Calculated properties

monoclinic Cs2SnGeF6 (Pm) / rev-vdW-DF2 / mean atomic volume: 23.4 Å3/atom
orthorhombic WReCo2B2 (Pmc21) / r2SCAN / E_f: -0.30 eV atom⁻¹
orthorhombic WO3 (Pnma) / PBE / mean atomic volume: 14.2 Å3/atom; vs experiment: WO3 (P21/c): volume = 13.24 Å³/atom (diffraction)
orthorhombic K2V2HCl5 (Amm2) / r2SCAN+U+rVV10 / net spin moment: 0.00 Bohr magnetons per atom